Computed values

TiNi2Si (P6_3/mmc)
functional: r2SCAN meta-GGA
DOS near E_F (about ±0.2 eV): 0.650 states/eV per atom

YZrZn2 (Fm-3m)
functional: PBEsol+SOC
DOS near E_F (about ±0.2 eV): 1.099 states/eV per atom

In3Se2S2 (C2/m), ε_biax = -3% in the (001) plane
functional: r²SCAN+D3(BJ)
DOS near E_F (about ±0.2 eV): 0.178 states/eV per atom
E(ε) − E(0): 15.46 meV atom⁻¹
avg. in-plane stress (+ = tension): -3.656 GPa

TiRh5 (Cmmm)
functional: optB88-vdW
DOS near E_F (about ±0.2 eV): 1.124 states/eV per atom

PtPd (Pmmn)
functional: r2SCAN meta-GGA
DOS near E_F (about ±0.2 eV): 1.879 states/eV per atom
average v_F: 2.709 10⁵ m/s
Voigt–Reuss–Hill shear modulus: 52.82 GPa
aggregate Young's modulus Y (VRH): 147.2 GPa
VRH Poisson's ratio: 0.393
aggregate compressional wave velocity V_P: 4.255 km/s

MgPtCuTl (F-43m)
functional: PBEsol+SOC
DOS near E_F (about ±0.2 eV): 0.313 states/eV per atom
average v_F: 10.38 10⁵ m/s
elastic stiffness coefficient c11: 114.1 GPa
elastic stiffness coefficient c12: 119.2 GPa
elastic stiffness coefficient c44: 55.61 GPa

Si2Ge3C (Cm)
functional: DFT (PBEsol)
DOS near E_F (about ±0.2 eV): 0.087 states/eV per atom
Voigt–Reuss–Hill shear modulus: 66.88 GPa
aggregate Young's modulus Y (VRH): 164.4 GPa
VRH Poisson's ratio: 0.229
empirically predicted hardness H_V: 10.10 GPa
aggregate compressional wave velocity V_P: 6.448 km/s

Ta3Pd2Zn (P4mm), with the lattice vectors of Zr3Pd2Zn
functional: HSE06 hybrid DFT
DOS near E_F (about ±0.2 eV): 0.443 states/eV per atom

La2CoNiO6 (R-3)
functional: optB88-vdW
DOS near E_F (about ±0.2 eV): 0.662 states/eV per atom
degree of spin polarisation around E_F: -55.81 %
maximum spin magnetic moment on a single atom: 0.956 μB

La2PdCuGe2 (P-6m2), uniaxial strain ε = +2.4% along [1-100]
functional: optB88-vdW
DOS near E_F (about ±0.2 eV): 0.623 states/eV per atom

CoPt3Al4 (R3), at a pressure of 6 GPa
functional: r2SCAN meta-GGA
DOS near E_F (about ±0.2 eV): 0.568 states/eV per atom

η-AuSn4 (Ccce), ε_biax = -1.6% in the (010) plane
functional: DFT (PBEsol)
DOS near E_F (about ±0.2 eV): 0.426 states/eV per atom
avg. in-plane stress (+ = tension): -1.351 GPa

NiSnIn (Imma)
functional: DFT-LDA
DOS near E_F (about ±0.2 eV): 0.477 states/eV per atom

L12 TiIr3 (Pm-3m), at 10 GPa
functional: DFT (PBEsol)
DOS near E_F (about ±0.2 eV): 0.633 states/eV per atom
average v_F: 5.121 10⁵ m/s

α-zirconium monosilicide
functional: WC
DOS near E_F (about ±0.2 eV): 0.266 states/eV per atom

V3HfCN3 (I4mm)
functional: r²SCAN+D3(BJ)
DOS near E_F (about ±0.2 eV): 0.750 states/eV per atom

Ni2AuGa (Fm-3m)
functional: LAK
DOS near E_F (about ±0.2 eV): 0.581 states/eV per atom
average v_F: 5.521 10⁵ m/s

NiIr2 (P-3m1), on the lattice of RuIr2
functional: SCAN+rVV10
DOS near E_F (about ±0.2 eV): 0.723 states/eV per atom
average v_F: 5.264 10⁵ m/s
degree of spin polarisation around E_F: 3.02 %
maximum spin magnetic moment on a single atom: 0.924 μB

La4CuIn3 (Pmm2), uniaxial strain ε = +1% along [010]
functional: r²SCAN+D3(BJ)
DOS near E_F (about ±0.2 eV): 0.797 states/eV per atom
E(ε) − E(0): 0.357 meV atom⁻¹
uniaxial stress (tension positive): 0.387 GPa

ZrAl2Ge (I4/mmm)
functional: MS-PBEl
DOS near E_F (about ±0.2 eV): 0.401 states/eV per atom
average v_F: 5.225 10⁵ m/s

VRhSb (F-43m), at 2.5 GPa
functional: r2SCAN meta-GGA
DOS near E_F (about ±0.2 eV): 0.686 states/eV per atom
average v_F: 2.007 10⁵ m/s
degree of spin polarisation around E_F: 99.76 %
maximum spin magnetic moment on a single atom: 1.248 μB

CrAu4 (I4/m)
functional: WC
remark: not the ground state
DOS near E_F (about ±0.2 eV): 0.515 states/eV per atom
degree of spin polarisation around E_F: 31.22 %
maximum spin magnetic moment on a single atom: 3.575 μB
measured: ordered moment = 3.2 μB (Au4X structure, for Cr, literature magnetic measurement)

TaFeIr2 (I-4m2), with the lattice vectors of CrFeIr2
functional: DFT (PBEsol)
DOS near E_F (about ±0.2 eV): 0.736 states/eV per atom
average v_F: 3.854 10⁵ m/s
maximum spin magnetic moment on a single atom: 0.000 μB

Ta2Mo3 (R-3m), with the lattice vectors of V2Mo3
functional: r2SCAN meta-GGA
DOS near E_F (about ±0.2 eV): 0.443 states/eV per atom